rock-salt NpS, neutral V<sub>Np</sub>, simulation box of 32 atoms by hybrid DFT (HSE06) => highest spin moment of any atom 3.542 μB
pyrite-type O<sub>2</sub>Sn (space group Pa-3), Mo<sub>Sn</sub>, x_Mo = 25% by DFT (r2SCAN) (remark: doubtful) => highest spin moment of any atom 1.309 μB
CrCs<sub>4</sub>S<sub>4</sub> (space group I-42m) by vdW-DF2 => highest spin moment of any atom 1.788 μB
VMoS2Se2 (space group Cm) by HSE06+D3(BJ) => highest spin moment of any atom 1.218 μB
Rh2O3(II)-type Fe<sub>2</sub>O<sub>3</sub>, P<sub>O</sub> (site 1 of 2), 1 out of 24 by DFT (r2SCAN) => highest spin moment of any atom 4.039 μB
W3VS7Te (space group P3m1) by HSE03 => highest spin moment of any atom 1.000 μB
Ba<sub>2</sub>O<sub>3</sub>Zn (space group C2/c), Mn<sub>Zn</sub>, 1 out of 4 by mTASK (remark: doubtful: differences from other cells or methods may come from unequal k-meshes, smearings or other settings) => highest spin moment of any atom 4.506 μB
Cl<sub>2</sub>CrO<sub>2</sub>Tl (space group Pmm2) by DFT (LDA) => highest spin moment of any atom 3.039 μB
MnFe2F8 (space group I-42m), (110) surface, 10.0 Å film by DFT (PBEsol) (remark: not the ground state; doubtful: the result may have an error that comes from the set-up or the analysis) => highest spin moment of any atom 4.323 μB
C<sub>4</sub>CuN<sub>6</sub> (space group P4<sub>2</sub>/mnm) by AK13 => highest spin moment of any atom 0.716 μB, median photon energy of the optical transitions 6.451 eV [measured: C4CuN6 (Pnnm): ordered moment = 1.05 μB (powder, for Cu)]
C15 TiCo2 (space group Fd-3m) by DFT (LDA) => highest spin moment of any atom 0.000 μB
NbO<sub>8</sub>Ti<sub>2</sub>V (space group Immm) by DFT (r2SCAN) => highest spin moment of any atom 1.548 μB
AuCrSe<sub>4</sub> (space group P2/m) by WC => highest spin moment of any atom 3.082 μB
MgVO2 (space group C2/m) by DFT (r2SCAN) => highest spin moment of any atom 2.278 μB
NbO<sub>4</sub>V (space group P-42<sub>1</sub>m), (100) surface, film 7.0 angstroms in thickness by vdW-DF => highest spin moment of any atom 1.612 μB
NiO<sub>6</sub>V<sub>2</sub> (space group C2/c), (001) surface, film 8.0 angstroms in thickness by r2SCAN+rVV10 => highest spin moment of any atom 1.675 μB
GdVO4 (space group I41/a), (001) surface, 8.5 Å film by HSE12s => highest spin moment of any atom 6.963 μB
GdFeO3-type O<sub>3</sub>TiY by HLE17 => highest spin moment of any atom 0.906 μB [measured: ordered moment = 0.77 μB (powder, for Ti, low temperature, neutron diffraction)]
CoOsF6 (space group R-3), (11-20) surface, 13.0 Å film by DFT (PBEsol) => highest spin moment of any atom 2.601 μB
Cl<sub>6</sub>CrCsV (space group P312) by DFT (r2SCAN) => highest spin moment of any atom 2.967 μB
RbSe<sub>2</sub>Ti, (001)-oriented slab, thickness t ≈ 8 Å (ordered-cell indices), Te substitution at the outermost Se sites by DFT (r2SCAN) => highest spin moment of any atom 0.967 μB
CePtAl₄Ge₂ (space group R3̄m) by DFT (PBEsol) => highest spin moment of any atom 0.544 μB
Mn<sub>2</sub>NiO<sub>16</sub>PtS<sub>4</sub> (space group C2/m) by DFT (r2SCAN) => highest spin moment of any atom 4.617 μB
ordered CsCl<sub>0.75</sub>Br<sub>0.25</sub> (space group Pm-3m), neutral V<sub>Cs</sub> (next to 2 Br and 4 Cl), simulation box of 32 atoms by DFT (LDA) => highest spin moment of any atom 0.159 μB